DFT results

crystal	symmetry	case	functional	result	lab value
tetragonal PbTiO₃	No. 99	-	PBEsol+U	volume 12.5 Å³/atom	volume 12.66 Å³/atom (90 K, diffraction)
Co2 Mn1 Ti1	No. 225	-	DFT-PBEsol	density 7.713 g/cm³; mean distance to the nearest neighbour 2.489 Å; lattice constant a 5.749 Å; mean distance from the Mn site to its 8 nearest neighbours 2.489 Å	-
Hf2 O6 Pb1 Sr1	No. 123	-	SevenNet-l3i5+D3(BJ) (machine-learned potential)	formation energy -3.03 eV/atom	-
Ti4V2Ag3O13	C2/m	-	PBE+U	lattice constant a 15.02 Å; lattice constant b 3.755 Å; lattice constant c 9.630 Å; β of the conventional cell 102.8 °	-
O8 Ta3 W1	No. 47	-	PET-OMat-S (machine-learned potential)	volume 12.2 Å³/atom	-
Ba2 O6 Pb1 Sn1	No. 123	at a pressure of 2.5 GPa	PET-OMAD-S (machine-learned potential)	volume 14.7 Å³/atom	-
Ge2 N8 Si2 Sn1 Zr1	No. 6	-	r²SCANh	calculated band gap 2.96 eV	-
Br3 Cs2 F3 In2	No. 160	-	WC	electron effective mass 0.59 m_e	-